Al4BAs4Sb in R3m | PBEsol | volume: 22.2 Å³/atom
beta-BeO, uniaxial strain ε = +1% along [110] | LDA | volume: 7.0 Å³/atom [measured: unstrained BeO (P42/mnm): volume 6.97 Å³/atom (diffraction)]
CdBr2 in Fm-3m | PBEsol | volume: 27.0 Å³/atom
MgB in R-3m | PBEsol | volume: 12.5 Å³/atom
Zr6RhSn in Pm-3 | HSE06 | volume: 21.0 Å³/atom
Hf5ZrGa3O3 in Cm | r2SCAN | volume: 15.4 Å³/atom
TiPdCu2 in Pmmn | r2SCAN | volume: 13.4 Å³/atom
Tl2O2FI in Pmm2 | r2SCAN+D3(BJ) | volume: 19.9 Å³/atom
RbNa2BN2 in I4/mmm | r2SCAN | volume: 15.7 Å³/atom
SnGe8Pb3 in Pmm2 | PBEsol | volume: 28.0 Å³/atom
MoRu2Zn in Fm-3m, at 10 GPa | HSE06 | volume: 13.4 Å³/atom
Pb4SnS4Se in R-3m, +2% biaxial strain in the (0001) plane | vdW-DF-cx | volume: 26.4 Å³/atom
Pt3Al in Pm-3m, uniaxial strain ε = -1.5% along [111] | mBEEF | volume: 14.0 Å³/atom
Al2GeS in I-42d | LDA | volume: 21.2 Å³/atom
MgCdHg2Te4 in Cm | MACE-MPA-0 (machine-learned potential) | volume: 36.4 Å³/atom
L12 TiPd3 in Pm-3m, +1% biaxial strain in the (001) plane | WC | volume: 14.6 Å³/atom [measured: unstrained TiPd3 (Pm-3m): volume 13.94 Å³/atom (diffraction)]
D03 Cu3Al, uniaxial strain ε = -1.5% along [111] | r2SCAN+D3(BJ) | volume: 11.7 Å³/atom
Rb3K3OTe2 in Fmm2 | PBEsol | volume: 34.7 Å³/atom
Cd3HgSn4S4 in Cm | PBEsol | volume: 24.2 Å³/atom
MgWPd6 in P4/mmm | EAM (force field) | volume: 16.1 Å³/atom
Lu2Ti2O7 in C2/m | HSE06 | volume: 14.2 Å³/atom
WCo3Al2 in P4/mmm, biaxially strained by +0.75% in the (001) plane | PET-OMat-S (machine-learned potential) | volume: 12.2 Å³/atom
CsBe4P3 in P4/mmm | r2SCAN | volume: 17.1 Å³/atom
NiZrO3 in R-3, biaxially strained by +0.5% in the (10-10) plane | r2SCAN+rVV10 | volume: 11.3 Å³/atom